Simulation summary

We ran TASK on Li4AgI5 (lithium silver iodide) (R3m, No. 160) and found that its calculated smallest direct gap is 4.110 eV.
We ran HISS on AgCuGa2S2Te2 (C2, No. 5) (lattice parameters set to AgCuIn2S2Te2 values) and found that its calculated smallest direct gap is 1.464 eV.
When ordered Ga0.25Al0.75N (R3m, No. 160) (at a pressure of 12 GPa) is calculated with PBEsol, the calculated smallest direct gap is 3.455 eV. Experiment gives Ga0.25Al0.75N (alloy, P63mc) a band gap of 5.2 eV (film, doped, 295 K, photoluminescence).
We ran B1WC on CsScO2 (cesium scandium oxide) (P4/nmm, No. 129) (lattice parameters set to RbScO2 values) and found that its calculated smallest direct gap is 4.896 eV.
We ran HSE06 on KRbIn2As2O (Cm) and found that its calculated smallest direct gap is 1.467 eV.
When SrSnF6 (strontium tin fluoride) (R-3m, No. 166) is calculated with HSE06, the calculated smallest direct gap is 7.304 eV.
When MgP2Si (Pna2_1, No. 33) is calculated with HSE06, the calculated smallest direct gap is 2.677 eV. Experiment gives MgP2Si (I-42d) a band gap of 2.2 eV.
When O4Se3Y4 (Amm2, No. 38) is calculated with HSE06 (remark: doubtful: the k-mesh, or the interpolation on it, may be too coarse), the calculated smallest direct gap is 1.936 eV.
We ran DD-RSH-CAM on InMoO4F (C2/m) (at 1.5 GPa) and found that its calculated smallest direct gap is 7.617 eV.
We ran r2SCAN on Ga4CN2O (I-42m) and found that its calculated smallest direct gap is 2.090 eV.
We ran PBEsol on KLiZrF6 (potassium lithium zirconium fluoride) (P312, No. 149) and found that its calculated smallest direct gap is 7.240 eV.
When ZnBiBr (zinc bismuth bromide) (Cmcm, No. 63) is calculated with HSE06+D3(BJ), the calculated smallest direct gap is 0.483 eV, the hole mass (harmonic mean over directions) is 0.135 m_e, the shear modulus (Hill average) is 12.48 GPa, the Young's modulus (Hill average) is 32.18 GPa and the Poisson's ratio (Hill average) is 0.289.
When BeMn2O8 (P-3m1) is calculated with rVV10, the calculated smallest direct gap is 1.287 eV.
We ran MGGAC on Ge3O2Se4 (P1, No. 1) ((010) biaxial strain, ε = -2.4%) and found that its calculated smallest direct gap is 2.422 eV.
When GePt2SnZr2 (R3m, No. 160) (lattice parameters set to Ti2Pt2GeSn values) is calculated with MN15, the calculated smallest direct gap is 3.107 eV.
We ran HSE06 on O2Si (C2, No. 5) ((010) biaxial strain, ε = -2.4%) and found that its calculated smallest direct gap is 7.589 eV. Experimentally, unstrained O2Si (P42/mnm) has an optical gap of 8.75 eV (single crystal, 290 K, optical absorption threshold).
We ran revM06 on SrSc2O4 (strontium scandium oxide) (Fd-3m, No. 227) (lattice parameters set to CaSc2O4 values) and found that its calculated smallest direct gap is 7.931 eV.
We ran RS-DDH on BaWS4 (I41/amd) and found that its calculated smallest direct gap is 2.927 eV.
We ran HSE06 on AlAsIn3P3 (Amm2, No. 38) (lattice parameters set to Ga3AlP3As values) and found that its calculated smallest direct gap is 2.057 eV.
When GaAl2As2Sb (I-4m2) (+0.75% uniaxial strain along [100]) is calculated with evGW@r2SCAN, the calculated smallest direct gap is 2.052 eV.
We ran HSE06 on Pb2CdSnS4 (lead cadmium tin sulfide) (R-3m, No. 166) (lattice parameters set to Pb2CdSnSe4 values) and found that its calculated smallest direct gap is 1.077 eV.
We ran r2SCANh on HfSn2S5Se (Cm) and found that its calculated smallest direct gap is 1.747 eV.
We ran HSE06 on SrCa2O3 (strontium calcium oxide) (P-3m1, No. 164) and found that its calculated smallest direct gap is 5.276 eV.
We ran HSE06 on GeO4Ti (Cmmm, No. 65) (+0.75% strain applied along the [001] axis) and found that its calculated smallest direct gap is 2.854 eV.